Crystal  Space group  Case  Theory  Remark  Result  experimental value
Li5PS4Cl2  Amm2  -0.75% uniaxial strain along [010]  DFT-LDA  -  m_h* (harmonic average over directions) 1.267 mₑ; strain energy 0.203 meV per atom; σ (uniaxial, tension positive) -0.336 GPa  -
TlGaSeTe  R3m  -  DFT-LDA  -  density of states N(E) averaged over approximately E_F ± 0.2 eV 0.130 states/eV per atom  -
CaCO3  Ama2  -  DFT (PBE)  -  lattice constant a 8.527 angstrom; cell parameter along the b axis 6.547 angstrom; c 4.602 angstrom; crystallographic density D_x 2.587 g/cc; mean nearest-neighbor separation 1.512 angstrom; shortest Ca nearest-neighbour distance 2.366 angstrom  a = 8.472, b = 7.157, c = 4.127 Å (293 K, diffraction, on the paper's own axes); CaCO3 (hexagonal): density 2.71 g/cm³ (single crystal)
NbCSi  Fdd2, No. 43  at p = 1.5 GPa  DFT (PBE)  doubtful  cell parameter along the b axis 7.383 angstrom; average Nb-site bond length (3 nearest neighbors) 2.282 angstrom  -
Nb2Se5  I4/mmm, No. 139  at p = 4 GPa  RPBE  -  theoretical band gap E_g 0.00 eV  -
Ge2N2O  Cmc21  -2.4% biaxial strain in the (100) plane  SevenNet-l3i5 (machine-learned potential)  -  V/N 13.7 A^3/atom  unstrained Ge2N2O (Cmc21): volume 13.68 Å³/atom (diffraction)
NiAs-type MoN  -  ε = +3% along [11-20], all other strain components zero  DFT (PBEsol)  doubtful  strain energy 15.55 meV per atom  -
Hf2BO  R-3m, No. 166  at the lattice parameters of Hf2CO  DFT (PBEsol)  -  density of states N(E) averaged over approximately E_F ± 0.2 eV 0.293 states/eV per atom; mean magnitude of the group velocity on the Fermi surface 6.748 10⁵ m/s  -
ordered Sn0.125Ge0.625Si0.25  R3m, No. 160  under biaxial strain of -0.75% in the (0001) plane  PET-OMAD-S (machine-learned potential)  -  strain energy 1.156 meV per atom; average in-plane stress (tensile positive) -1.076 GPa  -
GeSi2N4  Pm, No. 6  at p = 20 GPa  GFN1-xTB (tight binding)  -  V/N 10.4 A^3/atom  -
rutile MgF2  P42/mnm, No. 136  at p = 7.5 GPa  revPBE  -  theoretical band gap E_g 7.71 eV  MgF2 (P42/mnm) at ambient pressure: optical gap 11.8 eV (single crystal)
MgLa2P2Te  P-6m2, No. 187  -  optB88-vdW  -  m_h* (harmonic average over directions) 0.540 mₑ  -
YGaN2  P3m1  -  DFT (PBEsol)  -  V/N 14.6 A^3/atom  -
NbSeSI2  -  sheet  PBE0@PBE  -  CBM depth below vacuum 2.94 eV  -
InAu3O2  Pmma, No. 51  -  DFT (PBE)  -  bulk modulus B 51 GPa  -
ordered W0.25Mo0.75Si2  C2/m, No. 12  under biaxial strain of +1.6% in the (001) plane  r2SCAN meta-GGA  -  density of states N(E) averaged over approximately E_F ± 0.4 eV 0.106 states/eV per atom; strain energy 10.91 meV per atom; average in-plane stress (tensile positive) 8.034 GPa  -
TiTaSnSe6  P3m1, No. 156  at p = 4 GPa  vdW-DF-C09  -  V/N 21.4 A^3/atom  -
ordered W0.5Mo0.5Te2  Pmmn, No. 59  ε_[001] = -0.75%, uniaxial  DFT (PBE)  -  theoretical direct gap E_g,dir 0.849 eV  -
HgZnSeTe  R3m  -1% biaxial strain in the (10-10) plane  HSE06 hybrid DFT  -  theoretical direct gap E_g,dir 0.581 eV  -
fct CoPt  -  -  DFT (PBE)  -  density of states N(E) averaged over approximately E_F ± 0.2 eV 1.139 states/eV per atom; mean magnitude of the group velocity on the Fermi surface 3.794 10⁵ m/s; spin polarization near the Fermi level -64.51 %; G_H 108.8 GPa; Young's modulus (Voigt–Reuss–Hill average) 280.1 GPa; c11 424.1 GPa  CoPt (phase not stated): Young's modulus 196.13 GPa (tempered after quenching, partly ordered)
La2MnCoSi2  P-4m2  -1% biaxial strain in the (001) plane  SevenNet-0 (machine-learned potential)  -  V/N 20.4 A^3/atom  -
HfTi7Si8  Cm  -1.6% uniaxial strain along [010]  DFT-LDA  -  V/N 14.4 A^3/atom  -
BeZn3Se4  P3m1  -  DFT (PBEsol)  -  ε(0) 9.4  -
Pt2SiGe  Pmc21  on the lattice of Ni2SiGe  DFT (PBEsol)  -  mean nearest-neighbor separation 2.337 angstrom; average Pt-site bond length (10 nearest neighbors) 2.510 angstrom  -
KO3Cl  Pnma, No. 62  [001]–[100] shear strain: +4.5%  DFT-LDA  doubtful  m_h* (harmonic average over directions) 7.999 mₑ  -
BaPt5  P6/mmm, No. 191  -  SevenNet-0 (machine-learned potential)  -  V/N 20.0 A^3/atom  -
WMoS3Se  P3m1  +2.4% biaxial strain in the (0001) plane  DFT (PBEsol)  -  m_e* 0.40 mₑ  -
Hf2ZrSnO8  P1, No. 1  ε_[001] = +2.4%, uniaxial  HSE06@PBE  -  theoretical band gap E_g 5.35 eV  -
W3Mn3C  Fd-3m, No. 227  -  DFT (PBE)  -  maximum local spin moment 0.600 μ_B  -
Ag4In7Sn  P-43m, No. 215  -  DFT-LDA  without LO-TO splitting  top zone-centre optical mode 168 cm⁻¹  -
InGaPAs  R3m, No. 160  under biaxial strain of -0.5% in the (0001) plane  PET-OMat-S (machine-learned potential)  -  strain energy 0.509 meV per atom; average in-plane stress (tensile positive) -0.663 GPa  -
ordered Cd0.5Hg0.5S  R3m, No. 160  at the lattice parameters of MgHgS2  r2SCAN meta-GGA  -  m_e* 0.07 mₑ  -